Calculated properties

Task: estimate the r²SCAN+U+rVV10 result for triclinic CoCO5 (space group P1, triclinic).
Answer: magnetization M 0.14 μ_B/atom

Task: estimate the PBE0 result for hcp Ho (remark: 4f moments left out).
Answer: magnetization M 0.69 μ_B/atom
Experiment gives it a saturation moment per atom of 10.34 μB (low-temperature saturation magnetization).